First-principles data

Th in Fm-3m, #225, initial structure: fcc | PBEsol | density of states within about 0.2 eV of the Fermi level: 1.361 states/eV per atom | mean Fermi velocity: 6.390 10⁵ m/s | shear modulus (Hill average): 41.71 GPa | Young's modulus (Hill average): 101.3 GPa | elastic constant C11: 88.92 GPa | elastic constant C12: 44.32 GPa [observed: shear modulus 27.44 GPa (298 K), Young's modulus 73.1 GPa (298 K), C11 75.3 GPa (single crystal, 300 K, ultrasonic resonance and pulse-echo), C12 48.9 GPa (single crystal, 298 K, adiabatic)]
NiCoIn in P63/mmc, at 8 GPa | PBE | density of states within about 0.2 eV of the Fermi level: 1.155 states/eV per atom | spin polarisation near the Fermi level: -42.01 %
Ga3SbN4 in P-43m, #215 | LDA | density of states within about 0.2 eV of the Fermi level: 0.262 states/eV per atom
rock-salt AgF in Fm-3m, #225 | PBE (remark: doubtful) | density of states within about 0.2 eV of the Fermi level: 0.180 states/eV per atom
fluorite-type Al2Pt, fixed PtGa2 cell | PBEsol | density of states within about 0.2 eV of the Fermi level: 0.394 states/eV per atom | mean Fermi velocity: 9.927 10⁵ m/s
SbBN2 in P-6m2, on the lattice of AlBN2 | optB86b-vdW | density of states within about 0.2 eV of the Fermi level: 0.443 states/eV per atom | mean Fermi velocity: 4.226 10⁵ m/s
Mn2SbPb in P-6m2, #187 | PBEsol | density of states within about 0.2 eV of the Fermi level: 0.549 states/eV per atom | mean Fermi velocity: 4.827 10⁵ m/s | spin polarisation near the Fermi level: -11.62 % | largest spin moment on one atom: 3.298 μB
SnZnN2 in Ima2, #46 | LDA (remark: doubtful) | density of states within about 0.2 eV of the Fermi level: 0.042 states/eV per atom
ordered PtSi0.5Ge0.5 in Pmc2_1, #26 | PBE | density of states within about 0.2 eV of the Fermi level: 0.233 states/eV per atom
Ni3Pd2PtSi3 in Amm2, #38, under biaxial strain of +1.6% in the (010) plane, other dimensions fixed | PBE | density of states within about 0.2 eV of the Fermi level: 0.266 states/eV per atom | energy relative to the unstrained cell: 7.849 meV/atom | mean in-plane stress, positive in tension: 5.986 GPa
rock-salt TiN, +0.5% uniaxial deformation along [110] | PBEsol | density of states within about 0.2 eV of the Fermi level: 0.405 states/eV per atom | mean Fermi velocity: 7.283 10⁵ m/s | energy relative to the unstrained cell: 0.302 meV/atom | uniaxial stress, positive in tension: 2.338 GPa
YNi2 in Fd-3m, #227 | LDA | density of states within about 0.2 eV of the Fermi level: 0.474 states/eV per atom | shear modulus (Hill average): 55.90 GPa | Young's modulus (Hill average): 148.7 GPa | elastic constant C11: 202.2 GPa | elastic constant C12: 117.5 GPa | elastic constant C44: 67.34 GPa
Hf4CN3 in Cmmm, #65, +1.5% uniaxial deformation along [100] | PBEsol | density of states within about 0.2 eV of the Fermi level: 0.247 states/eV per atom | energy relative to the unstrained cell: 3.479 meV/atom | uniaxial stress, positive in tension: 6.409 GPa
ordered Si0.5Sn0.5 in Cm, #8 | PBE (remark: doubtful) | density of states within about 0.2 eV of the Fermi level: 0.061 states/eV per atom
AlGaNSb in Pmc2_1, #26 | r²SCAN (remark: doubtful) | density of states within about 0.2 eV of the Fermi level: 0.350 states/eV per atom
In2NiLa in Cmmm, #65, +0.75% shear deformation between [001] and [100] | PBEsol | density of states within about 0.2 eV of the Fermi level: 0.710 states/eV per atom | energy relative to the unstrained cell: 0.123 meV/atom | shear stress: 0.221 GPa
Pt3V in Pm-3m, #221, (111) plane strained biaxially by -1% | WC | density of states within about 0.2 eV of the Fermi level: 1.111 states/eV per atom | spin polarisation near the Fermi level: 72.42 % | largest spin moment on one atom: 1.411 μB [observed: unstrained Pt3V (phase not stated): ordered moment 1 μB (for V, 1.7 K, atomically ordered)]
LuTe in F-43m, #216 | PBE+D3(BJ) | density of states within about 0.2 eV of the Fermi level: 0.615 states/eV per atom | mean Fermi velocity: 5.082 10⁵ m/s | energy relative to the rocksalt structure: 507.5 meV/atom
ordered Sn0.4Si0.1Ge0.5 in Imm2, #44, ε = +3% along [010], all other strain components zero | PBE | density of states within about 0.2 eV of the Fermi level: 0.123 states/eV per atom | energy relative to the unstrained cell: 6.717 meV/atom | uniaxial stress, positive in tension: 2.426 GPa
Sn2Co3Se2 in R-3m, #166 | PBEsol | density of states within about 0.2 eV of the Fermi level: 0.554 states/eV per atom | spin polarisation near the Fermi level: 30.42 % | largest spin moment on one atom: 0.288 μB
CuGe2ZrO5 in P3m1, #156 | LDA | density of states within about 0.2 eV of the Fermi level: 0.240 states/eV per atom
Ta2Si3C5 in R3m, #160 | PBE | density of states within about 0.2 eV of the Fermi level: 0.196 states/eV per atom
Ru2Cu3 in R-3m, -1.5% biaxial strain in the (0001) plane, other dimensions held | PBEsol | density of states within about 0.2 eV of the Fermi level: 0.754 states/eV per atom | energy relative to the unstrained cell: 10.45 meV/atom | mean in-plane stress, positive in tension: -9.048 GPa
2H-Au | PBE (remark: doubtful) | density of states within about 0.2 eV of the Fermi level: 0.314 states/eV per atom | mean Fermi velocity: 12.45 10⁵ m/s | energy relative to the fcc structure: 13.64 meV/atom
NbTi2HfN4 in P2/m, #10 | PBEsol | density of states within about 0.2 eV of the Fermi level: 0.430 states/eV per atom
fluorite-type Sn2Pt, (001) plane strained biaxially by -2.4% | r²SCAN | density of states within about 0.2 eV of the Fermi level: 0.298 states/eV per atom | mean Fermi velocity: 9.460 10⁵ m/s
WNbS2Se2 in P-6m2, #187, (0001) plane strained biaxially by +2% | PBE+D3(BJ) | density of states within about 0.2 eV of the Fermi level: 0.451 states/eV per atom | energy relative to the unstrained cell: 10.31 meV/atom | mean in-plane stress, positive in tension: 4.409 GPa
MoTaS4 in P-6m2, #187, (0001) plane strained biaxially by -2.4% | vdW-DF-cx | density of states within about 0.2 eV of the Fermi level: 0.391 states/eV per atom
Sc2RuFeO6 in R3 | revTPSS | density of states within about 0.2 eV of the Fermi level: 0.446 states/eV per atom | spin polarisation near the Fermi level: 73.87 % | largest spin moment on one atom: 3.733 μB
B2 TiPt in Pm-3m | PBE | density of states within about 0.2 eV of the Fermi level: 1.403 states/eV per atom | mean Fermi velocity: 3.932 10⁵ m/s
Sn2FeMoLa2 in P-4m2, #115 | PBE | density of states within about 0.2 eV of the Fermi level: 1.349 states/eV per atom | spin polarisation near the Fermi level: -34.24 % | largest spin moment on one atom: 2.233 μB
SnTiSe4, freestanding sheet, under an in-plane biaxial strain of +1.6% | PBEsol (remark: doubtful) | density of states within about 0.2 eV of the Fermi level: 0.212 states/eV per atom